First-principles data

When TaSiC2 (space group P63mc) is calculated with MACE-MPA-0 (machine-learned potential), the E_f is 0.04 eV per atom.
When TaNbAs2O10 (space group P4mm) is calculated with DFT-PBE, the E_f is -1.92 eV per atom.
We ran revPBE on Ni6InSnBiSb (space group Pmm2) (remark: doubtful: it includes the strain energy of another functional's geometry) and found that its E_f is -0.02 eV per atom.
When rubidium copper sulfide (RbCu3S2) (space group C2/m) is calculated with DFT-PBEsol, the E_f is -0.50 eV per atom.
We ran DFT-PBE on pretulite (scandium phosphate) (remark: doubtful: it includes the strain energy of another functional's geometry) and found that its E_f is -2.90 eV per atom.
We ran DFT-PBE on Fe2Te3S (space group Pm) (remark: doubtful: it includes the strain energy of another functional's geometry) and found that its E_f is -0.18 eV per atom.
When indium gallium aluminum antimonide (InGaAlSb3) (space group P3m1) is calculated with DFT-PBE, the E_f is -0.13 eV per atom.
We ran MACE-MPA-0 (machine-learned potential) on potassium rubidium palladium telluride (KRbPd3Te4) (space group Fdd2) and found that its E_f is -0.64 eV per atom.
We ran PW91 on Nb6AlIr (space group Pm-3) and found that its E_f is -0.33 eV per atom.
We ran SevenNet-0 (machine-learned potential) on zirconium tin selenide (ZrSnSe4) (space group P2/m) (remark: doubtful: it includes the strain energy of another functional's geometry) and found that its E_f is -0.83 eV per atom.
When InAlGaSbAs2 (space group C2) is calculated with r2SCAN+D3(BJ) (remark: doubtful: it includes the strain energy of another functional's geometry), the E_f is -0.34 eV per atom.
We ran DFT-r2SCAN on galena (lead sulfide) (space group Fm-3m) and found that its E_f is -0.69 eV per atom. Experiment gives it a formation enthalpy of -100.4 kJ/mol, or -0.5203 eV/atom (298 K).
We ran revPBE on In4AlGaP4As2 (space group Cm) and found that its E_f is -0.33 eV per atom.
We ran DFT-PBEsol on a two-dimensional crystal of SnPbPt2S3Se5 (remark: doubtful: it includes the strain energy of another functional's geometry) and found that its E_f is -0.30 eV per atom.
When intermetallic Zr2IrAuSn2 (space group R3m) is calculated with DFT-PBEsol, the E_f is -0.78 eV per atom.
We ran DFT-PBEsol on PtNiSi2 (space group Pmc21) and found that its E_f is -0.65 eV per atom.
We ran rev-vdW-DF2 on GeBiSbTe4 (space group P21/m) and found that its E_f is -0.15 eV per atom.
When ordered W0.5Mo0.5N (space group P3m1) is calculated with r2SCAN+rVV10, the E_f is -0.22 eV per atom.
We ran PBE+D3(BJ) on CuPt-ordered In0.5Ga0.5Sb (remark: doubtful: it includes the strain energy of another functional's geometry) and found that its E_f is -0.05 eV per atom.
We ran DFT-PBEsol on HfGe3Si2N8 (space group Pm) (remark: doubtful: it includes the strain energy of another functional's geometry) and found that its E_f is -0.78 eV per atom.
When magnesium cadmium zinc oxide (MgCdZnO3) (space group P3m1) is calculated with vdW-DF-C09 (remark: doubtful: it includes the strain energy of another functional's geometry), the E_f is -1.83 eV per atom.
When ordered PbHf0.5Ti0.5O3 (space group Pmm2) is calculated with DFT-r2SCAN (remark: doubtful: it includes the strain energy of another functional's geometry), the E_f is -2.71 eV per atom.
When zinc aluminum indium selenide (ZnAlInSe4) (space group I-4) is calculated with DFT (LDA), the E_f is -0.70 eV per atom.
When BeZn2S2Se (space group Imm2) is calculated with revPBE+D3(BJ) (remark: doubtful: it includes the strain energy of another functional's geometry), the E_f is -0.84 eV per atom.
When ordered Sn0.5Ge0.25Si0.25 (space group P3m1) is calculated with r2SCAN+D3(BJ), the E_f is 0.14 eV per atom.
We ran PET-OMAD-S (machine-learned potential) on a sheet of Mo2WS3Te3 and found that its E_f is -0.49 eV per atom.
We ran PW91 on zincblende gallium antimonide (space group F-43m) (remark: doubtful: it includes the strain energy of another functional's geometry) and found that its E_f is -0.17 eV per atom. When it is measured, the formation enthalpy is -41.9 kJ/mol.
We ran DFT-r2SCAN on NbW2Mo3C6 (space group P3m1) and found that its E_f is -0.22 eV per atom.
We ran PET-MAD-S 1.6 (machine-learned potential) on zirconium tantalum aluminum carbide (Zr3Ta3Al2C4) (space group P-3m1) and found that its E_f is -0.78 eV per atom.
We ran DFT-PBEsol on corundum-type gallium oxide and found that its E_f is -1.93 eV per atom. Measurements on Ga2O3 (C2/m) find a formation enthalpy of -1080 kJ/mol (298 K).
When Hf2ZrSnO8 (space group I-42m) is calculated with DFT-PBEsol, the E_f is -3.12 eV per atom.
When Fe3Pt2Pd3Ni4 (space group P2/m) is calculated with PET-OMat-S (machine-learned potential), the E_f is -0.12 eV per atom.